Ga4P3Sb (I-42m), (100) surface, 11.2 Å film by hybrid DFT (HSE06) => calculated minimum direct band gap 0.669 eV
Sn₃ZnO₄ (Amm2, No. 38), sheet, 1 layer by HSE06+D3 => calculated minimum direct band gap 3.464 eV
MgBeSn₂As₄(100) surface (I-4, No. 82), 8.7 Å film by hybrid DFT (HSE06) => calculated minimum direct band gap 1.248 eV
stannite Ag2CdGeSe4 (I-42m), (100) surface, 8.8 Å film by HISS+SOC => calculated minimum direct band gap 1.630 eV
CsRbAuP (Ama2) by hybrid DFT (HSE06) => calculated minimum direct band gap 1.550 eV
MgBe₂S₃ (Cc, No. 9) by evGW0@PBEsol => calculated minimum direct band gap 4.691 eV
wurtzite magnesium sulfide by DFT (PBEsol) => calculated minimum direct band gap 3.314 eV
ZrW2O8 (P-3m1), sheet, 1 layer by HSE12s+SOC => calculated minimum direct band gap 5.203 eV [lab value: bulk ZrW2O8 (P213): band gap = 4.0 eV]